DFT results

With PET-OMAD-S (machine-learned potential), we obtain for C1 Ge1 Si2 [P3m1] (biaxial ε∥ = -0.5%, (0001) plane) a volume of 14.9 A^3/atom.

Calculations on C1 Hf2 N1 [C2/m] with r²SCAN yield a ⟨dNN⟩ (Hf site, 6-fold coordination) of 2.287 Å.

Calculations on L10 MnNi [P4/mmm] (at 3 GPa) with GGA-PBE (remark: doubtful: the run may have ended in a false, metastable or unconverged electronic or spin state) yield a volumetric change of -2.002 %.

Calculations on Mg2 S1 Se1 [P-4m2] (uniaxial [001] strain of -0.8%) with GGA-PBEsol yield a strain energy per atom of 0.120 meV per atom and a uniaxial normal stress (compression negative) of -0.190 GPa.

Calculations on rutile GeO2 [P42/mnm] (uniaxial [001] strain of -4.5%) with HSE06@PBE yield a calculated VBM–CBM gap of 3.74 eV. Experiment gives unstrained GeO2 (rutile, P42/mnm) a band gap of 4.68 eV (10 K, optical absorption).

Calculations on Al3 As2 Ga1 Sb2 [P3m1] with SevenNet-0 (machine-learned potential) yield a lowest zone-center optical phonon frequency (negative if imaginary) of 43.51 cm⁻¹.

With GW (G0W0@PBE), we obtain for diamond (C) (sheared by +5.4% between the [110] and [001] axes) a calculated VBM–CBM gap of 5.14 eV. In the lab, unstrained C (diamond, Fd-3m) shows a band gap of 5.47 eV.

Calculations on CuAu-ordered GaAlN2 [P-4m2] (sheared by +1.5% between the [110] and [001] axes) with GW (G0W0@PBE) yield a calculated direct band gap of 4.053 eV.

Calculations on Al1 O3 Sc1 [I4/mcm] (6 GPa) with GGA-PBEsol yield a lattice constant a of 5.048 Å, a lattice parameter c of 7.131 Å, a density of 4.384 g/cm3, a mean nearest-neighbor separation of 1.894 Å, a shortest Al nearest-neighbour distance of 1.783 Å and a largest Al–ligand distance in the first coordination shell of 1.868 Å. In experiments on Al1 O3 Sc1 (perovskite, Pnma) at ambient pressure, the density is 4.28 g/cm³.

Calculations on Ge1 N8 Si3 Zn4 [P-4] (+1.6% biaxial strain parallel to (110), zero out-of-plane strain) with r²SCAN (remark: doubtful) yield a directional harmonic mean hole mass ⟨1/mh*⟩⁻¹ of 1.370 m_e.

Calculations on Co1 Pd1 Pt1 Ru1 [Pmmm] with DFT-LDA yield a density of states within about 0.2 eV of the Fermi energy of 1.678 states/eV per atom, an average band velocity magnitude at EF of 2.870 10⁵ m/s, a spin polarization near EF of -13.41 % and a maximum spin magnetic moment on a single atom of 1.559 Bohr magnetons.

With GGA-PBEsol, we obtain for C2 Hf1 Mo1 [P4/mmm] a density of states within about 0.2 eV of the Fermi energy of 0.397 states/eV per atom and an average band velocity magnitude at EF of 6.703 10⁵ m/s.